DFT results

## monoclinic Sr2Zn(BO3)2 (space group C2/m, #12)
r2SCAN results
bulk modulus: 108 GPa

## tetragonal SrPdIn5 (space group P4/mmm, #123)
r2SCAN results
bulk modulus: 53 GPa

## tetragonal KNiPS4 (space group P42/mnm, #136)
r2SCAN+rVV10 results
bulk modulus: 21 GPa

## V4MoSe10 (space group R3m)
r2SCAN+rVV10 results
bulk modulus: 44 GPa

## monoclinic V2CoIrSi2 (space group Pm, #6)
r2SCAN results
bulk modulus: 211 GPa

## LaIrBN (space group P4/nmm)
r2SCAN results
bulk modulus: 192 GPa

## trigonal Zr2O (space group P312, #149)
r2SCAN results
bulk modulus: 164 GPa

## La3Ru3Zn8 (space group Immm)
r2SCAN results
bulk modulus: 73 GPa

## tetragonal ordered MgSe0.5S0.5 (space group I-42d, #122)
r2SCAN results
bulk modulus: 55 GPa

## C10H9NO4 (space group P-1)
r2SCAN+rVV10 results
bulk modulus: 16 GPa

## trigonal YHfIrO6 (space group P-31c, #163)
r2SCAN results
bulk modulus: 161 GPa

## hexagonal LuNbN2 (space group P63/mmc, #194)
r2SCAN results
bulk modulus: 261 GPa

## orthorhombic CuTaVS4 (space group Imma, #74)
r2SCAN results
bulk modulus: 98 GPa

## orthorhombic Mn2CoRu (space group Imm2, #44)
r2SCAN results
bulk modulus: 156 GPa

## tellurite (TeO2)
r2SCAN+rVV10 results
bulk modulus: 38 GPa
experiment: bulk modulus = 51.3 GPa (orthorhombic)

## tetragonal SrRh2GeSi (space group I4mm, #107)
r2SCAN results
bulk modulus: 91 GPa

## orthorhombic MgTi5Co6 (space group Immm, #71)
r2SCAN results
bulk modulus: 150 GPa

## tetragonal Sc2MgNi2 (space group P4/mbm, #127)
r2SCAN results
bulk modulus: 90 GPa

## cubic Ti3AuH3 (space group Pm-3n, #223)
r2SCAN results
bulk modulus: 151 GPa

## rhombohedral Zr2NbMn9 (space group R-3m, #166)
r2SCAN results
bulk modulus: 83 GPa

## monoclinic Zn3In2O6 (space group P21/m, #11)
r2SCAN results
bulk modulus: 144 GPa

## CaLaFeCrO6 (space group Pc)
r2SCAN+U results
bulk modulus: 186 GPa

## YbH2 (space group P63/mmc)
r2SCAN results
bulk modulus: 65 GPa
experiment: YbH2 (Pnma): bulk modulus = 40.2 GPa (powder, compression in methanol-ethanol)

## trigonal CaSnRuO6 (space group P-31c, #163)
r2SCAN results
bulk modulus: 105 GPa